Simulation summary

C12H16I3KMnO15 (space group P1)
functional: r²SCAN+U+rVV10
absolute value of eQV_zz/h at the manganese nucleus: 24.7 MHz
highest NQR transition frequency for Mn: 7.06 MHz

V3Cu2Ca3O12 (space group I4_1/acd)
functional: r²SCAN+U
N(E_F): 0.23 per eV per atom

ZrB (space group Pnma)
functional: r²SCAN
N(E_F): 0.58 per eV per atom

AuNi2Ta (space group I-4m2)
functional: r²SCAN
L* value: 79
color coordinate a*: -1
colour coordinate b*: -3
colour coordinate C* (CIELAB): 3

V12Sr16O39 (space group P1)
functional: r²SCAN+U
total magnetic moment per atom: 0.03 μ_B/atom

Y2In3PuTe6 (space group C2/m)
functional: r²SCAN+rVV10
shortest Y–Te distance: 3.09 Å
shortest Pu–Te distance: 3.14 Å
shortest In–Te distance: 3.34 Å

C9H9ClO (space group Fdd2)
functional: r²SCAN+rVV10
number of electrons in occupied 2p states per C atom: 2.8
occupied C 2p band centre relative to the VBM: -4.52 eV
number of electrons in occupied 1s states per H atom: 0.7
occupied H 1s band centre relative to the VBM: -5.11 eV
number of electrons in occupied 2p states per O atom: 4.6
occupied O 2p band centre relative to the VBM: -3.01 eV

SrAl2SiO3N2 (space group P212121)
functional: r²SCAN
principal EFG component V_zz at the Sr site: 4.61 ×10²¹ V/m²
asymmetry parameter η of the Sr EFG tensor: 0.69
absolute value of eQV_zz/h at the strontium nucleus: 34.0 MHz
highest NQR transition frequency for Sr: 5.44 MHz
principal EFG component V_zz at the Si site: 1.87 ×10²¹ V/m²
asymmetry parameter η of the Si EFG tensor: 0.17

Ag2SrSe2 (space group R-3m)
functional: r²SCAN shifted to the HSE06 gap
long-wavelength limit of the optical refractive index n_∞: 2.80
ε_∞: 7.83
refractive index n (λ = 589 nm): 2.81
birefringence in the long-wavelength limit: 0.091
birefringence at 589 nm: 0.145
energy at which direct absorption first reaches 1 per micrometre: 0.85 eV

ZnPtNiHf (space group I-4m2)
functional: r²SCAN
N(E_F): 0.31 per eV per atom

PtFe2W (space group P4/mmm)
functional: r²SCAN
shortest Fe–Pt distance: 2.63 Å
shortest W–Fe distance: 2.63 Å

NiScB4 (space group I4/mmm)
functional: r²SCAN
volume: 9.3 Å³/atom
experimental value: NiScB4 (Pbam): volume 8.84 Å³/atom (diffraction)

Ag2PdBa (space group Cmcm)
functional: r²SCAN
shortest Pd–Ag distance: 2.75 Å
shortest Ba–Pd distance: 3.07 Å

Ac3LaCs4Se8 (space group R-3m)
functional: r²SCAN+rVV10
average volume of cesium atoms by Bader partitioning: 40.0 Å^3
average volume of lanthanum atoms by Bader partitioning: 23.0 Å^3
average volume of actinium atoms by Bader partitioning: 26.3 Å^3
average volume of selenium atoms by Bader partitioning: 42.4 Å^3

MnZnS2 (space group R3m)
functional: r²SCAN
m*_DOS (electrons): 2.4 m_e
CB effective density of states at 300 K: 9.4e+19 cm⁻³
spacing of the two lowest conduction bands in the spin channel of the CBM: 0.07 eV
effective mass (holes): 1.1 m_e
DOS effective mass m*_DOS (holes): 2.1 m_e
effective density of states for holes at T = 300 K: 7.4e+19 cm⁻³

CrAsTe (space group P2_13)
functional: r²SCAN
volume: 21.7 Å³/atom